Simulation summary

Q: What does r2SCAN+SOC give for Sr4Zn3Ga (Pmm2)?
A: The computed band gap is 0.00 eV.

Q: What does HSE12s give for TaZnAl2 (P4/mmm)?
A: The computed band gap is 0.00 eV.

Task: estimate the HSE result for BeZn3Se2Te2 (Pmm2).
Answer: computed band gap 2.41 eV

Q: What does MN15 give for NaLiNb2S4 (P-3m1)?
A: The computed band gap is 2.42 eV.

Task: estimate the SOGGA11-X result for Fr2NaLiSe2 (P-4m2) (lattice parameters set to Fr2NaLiTe2 values).
Answer: computed band gap 3.64 eV

Q: What does HISS give for C4H10N2O4 (Pccn)?
A: The computed band gap is 7.94 eV.

Task: estimate the HSE06+D3 result for SiH4 (I-43m).
Answer: computed band gap 8.26 eV

Q: What does HSEsol give for Y3Ru2Zn4 (C2/m) (+3% biaxial strain in (001), no Poisson relaxation)?
A: The computed band gap is 0.00 eV.

Q: What does HSE give for YbHOSe (P21/m) (remark: 4f levels left out)?
A: The computed band gap is 3.13 eV.

Q: What does HSE give for Cs3NbSe2Te2 (Fmm2)?
A: The computed band gap is 2.37 eV.

Task: estimate the LDA result for Mn2Zr2CSn2 (I4/mmm) (lattice parameters set to Mn2Zr2CGe2 values).
Answer: computed band gap 0.00 eV

Q: What does r2SCANh give for ZnTe (P6422) (-3% biaxial strain in (10-10), no Poisson relaxation)?
A: The computed band gap is 1.59 eV.
In experiments on unstrained ZnTe (F-43m), the band gap is 2.3 eV (300 K).

Task: estimate the HSE12s result for Ag2GeSiTe4 (Fmm2) (ε_[001] = +2%, uniaxial).
Answer: computed band gap 0.60 eV

Q: What does HSE12s give for Mg7Zn (P-6m2)?
A: The computed band gap is 0.00 eV.

Q: What does HSE give for M'-YTaO4?
A: The computed band gap is 5.76 eV.
Measurements on it find a band gap of 5.1 eV (powder, absorption edge and luminescence excitation).

Q: What does r²SCAN give for KPrS2 (R-3m) (+1.6% biaxial strain in the (0001) plane)?
A: The computed band gap is 0.00 eV.